Task: estimate the r2SCAN+D3(BJ) result for ZrTaNbMoS₈ in Cm (superlattice, 1/1 stacking).
Answer: volume 19.8 Å³ per atom

Q: What does SG4 give for Ni₄In₃Sn₃ in P2/c (superlattice, 2/2 stacking)?
A: The volume is 17.7 Å³ per atom.

Task: estimate the GFN1-xTB (tight binding) result for wurtzite GaAs in P63mc.
Answer: volume 24.1 Å³ per atom
In the lab, GaAs (F-43m) shows a volume of 22.59 Å³/atom (diffraction).

Q: What does PET-OMAD-S+D3(BJ) (machine-learned potential) give for ZnSiAsP in P4̄ (superlattice, 2/2 stacking)?
A: The volume is 19.4 Å³ per atom.

Task: estimate the MACE-MPA-0 (machine-learned potential) result for LaYCo2Bi4 in P4mm (1 + 1 superlattice).
Answer: volume 25.1 Å³ per atom

Task: estimate the PET-OMat-S (machine-learned potential) result for Nb₂CoIrNi₈ in P4̄m2 (superlattice, 1/1 stacking).
Answer: volume 12.2 Å³ per atom

Q: What does SCAN give for Nb2SiB in P63/mmc?
A: The volume is 14.4 Å³ per atom.

Task: estimate the GGA-PBEsol result for NiPdB in P4/nbm (superlattice, 2/2 stacking).
Answer: volume 10.1 Å³ per atom

Task: estimate the r²SCAN result for HfZrTi₂Ir₂ in Pmma (superlattice, 2/2 stacking).
Answer: volume 17.3 Å³ per atom

Q: What does GGA-PBEsol give for MoNi₃ in P4/mmm?
A: The volume is 11.6 Å³ per atom.
As measured, MoNi3 (Pmmn) has a volume of 11.90 Å³/atom (diffraction).

Q: What does r²SCAN give for AgAuAl₂S₄ in P3m1 (superlattice, 3/3 stacking)?
A: The volume is 18.3 Å³ per atom.

Task: estimate the HSE result for Mg₂SeS in Pmc2₁ (superlattice, 1/1 stacking).
Answer: volume 24.4 Å³ per atom